{"formula": "hexagonal ZnTe", "sg": "P63mc, #186", "case": "under uniaxial strain of +2% in the [11-20] direction", "xc": "DFT-PBEsol", "average volume per atom [Å3/atom]": 28.0, "experiment": "unstrained ZnTe (P63mc): volume = 27.59 Å³/atom (diffraction)"}
{"formula": "beta-CsPbBr3", "case": "under uniaxial strain of -3% in the [001] direction", "xc": "hybrid DFT (HSE06)", "calculated minimum direct band gap [eV]": 2.500, "hole effective mass (harmonic mean over directions) [m_e]": 0.200, "strain energy [meV per atom]": 5.641, "axial stress under uniaxial loading (tensile positive) [GPa]": -1.389, "experiment": "unstrained CsPbBr3 (Pnma): hole mass = 0.26 m_e (angle-resolved photoelectron spectroscopy)"}
{"formula": "Mo3P2", "sg": "P4/mbm", "xc": "PET-OMat-S (machine-learned potential)", "average volume per atom [Å3/atom]": 14.1}
{"formula": "TaVGe", "sg": "Imma, #74", "xc": "DFT-PBEsol", "mean density of states in a window of roughly ±0.2 eV centred on E_F [states/eV per atom]": 0.719, "G_H [GPa]": 91.44, "modulus of elasticity (Hill average) [GPa]": 238.8, "Poisson's ratio from the Hill-averaged bulk and shear moduli": 0.306, "polycrystalline longitudinal sound velocity [km s⁻¹]": 5.343, "transverse wave speed c_T in a polycrystalline solid [km s⁻¹]": 2.827}
{"formula": "Co6Pd2SiGe3", "sg": "P3m1, #156", "xc": "DFT (LDA)", "mean density of states in a window of roughly ±0.4 eV centred on E_F [states/eV per atom]": 0.954, "highest spin magnetic moment among all atomic sites [μ_B]": 0.001}
{"formula": "VReNbS6", "sg": "Cm, #8", "xc": "PBEsol+DMFT", "largest persistent d-electron local moment in the paramagnet [μ_B]": 0.341, "largest instantaneous d-shell magnetic moment [μ_B]": 1.802, "quasiparticle mass enhancement 1/Z": 1.248}
{"formula": "Li2AlBSe4", "sg": "I-4", "xc": "hybrid DFT (HSE06)", "formation enthalpy [eV/atom]": -0.93}
{"formula": "HfAlNbN3", "sg": "P3m1", "xc": "DFT (r2SCAN)", "calculated band gap [eV]": 0.00}
{"formula": "UFe2Si2", "sg": "I4/mmm", "case": "+2.25% biaxial strain in the (001) plane, other dimensions held", "xc": "LDA (VWN)", "magnetic moment [μB/atom]": 0.05}
{"formula": "Ag5Te2Cl", "sg": "C2/m", "case": "on the lattice of Ag5Se2Cl", "xc": "hybrid DFT (HSE06)", "calculated band gap [eV]": 1.38}
{"formula": "BaAu2HfSe4", "sg": "I222", "case": "on the lattice of BaAg2HfSe4", "xc": "hybrid DFT (HSE06)", "calculated band gap [eV]": 1.30}
{"formula": "Cd4Mn6TeS3Se6", "sg": "Pm, #6", "xc": "DFT-PBEsol", "formation enthalpy [eV/atom]": -0.34}
{"formula": "PtNiCu3Al5", "sg": "P4mm, #99", "xc": "DFT (r2SCAN)", "formation enthalpy [eV/atom]": -0.47}
{"formula": "Zr3V2Se10", "sg": "C2/m, #12", "xc": "r2SCAN+D3(BJ)", "mean density of states in a window of roughly ±0.4 eV centred on E_F [states/eV per atom]": 0.384, "degree of spin polarisation around E_F [%]": 64.58, "highest spin magnetic moment among all atomic sites [μ_B]": 1.465}
{"formula": "fcc Fe", "sg": "Fm-3m", "case": "-1.5% uniaxial strain along [110]", "xc": "MS2", "mean density of states in a window of roughly ±0.2 eV centred on E_F [states/eV per atom]": 0.870, "avg. Fermi velocity v_F [10⁵ m/s]": 4.473, "degree of spin polarisation around E_F [%]": -32.26, "highest spin magnetic moment among all atomic sites [μ_B]": 2.558, "strain energy [meV per atom]": -48.26, "axial stress under uniaxial loading (tensile positive) [GPa]": 15.35, "experiment": "unstrained Fe (fcc, Fm-3m): ordered moment = 0.7 μB (for Fe, metastable fcc phase)"}
{"formula": "CH7N7O4", "sg": "Pc", "case": "-3% biaxial strain in the (001) plane", "xc": "HISS", "calculated minimum direct band gap [eV]": 4.267}
{"formula": "stannite Cu2HgGeS4", "case": "under uniaxial strain of +1% in the [100] direction", "xc": "PBEsol+SOC", "average volume per atom [Å3/atom]": 19.4, "experiment": "unstrained Cu2HgGeS4 (I-42m): volume = 19.84 Å³/atom (diffraction)"}
{"formula": "LaY4Ga5", "sg": "P4/mmm, #123", "xc": "DFT-PBEsol", "mean density of states in a window of roughly ±0.2 eV centred on E_F [states/eV per atom]": 0.423}
{"formula": "Au3NbS3Se", "sg": "R3m, #160", "xc": "DFT-PBEsol", "remark": "doubtful", "average volume per atom [Å3/atom]": 25.3}
{"formula": "VHfPtSe6", "sg": "P3m1", "xc": "rev-vdW-DF2", "magnetic moment [μB/atom]": 0.13}
{"formula": "BaTa2Se2S4", "sg": "Cm, #8", "xc": "rSCAN", "calculated band gap [eV]": 1.28}
{"formula": "cubic KTaO3", "xc": "rev-vdW-DF2", "calculated band gap [eV]": 2.11, "experiment": "band gap = 3.6 eV (powder, diffuse reflectance absorption spectroscopy)"}
{"formula": "Zn2HgTe3", "sg": "P1", "case": "+2.4% uniaxial strain along [001]", "xc": "r2SCAN+D3(BJ)+SOC", "calculated band gap [eV]": 0.31}
{"formula": "Ag4CdHgSn2S4Se4", "sg": "P1, #1", "case": "at p = 1 GPa", "xc": "r2SCAN-L", "calculated minimum direct band gap [eV]": 0.176}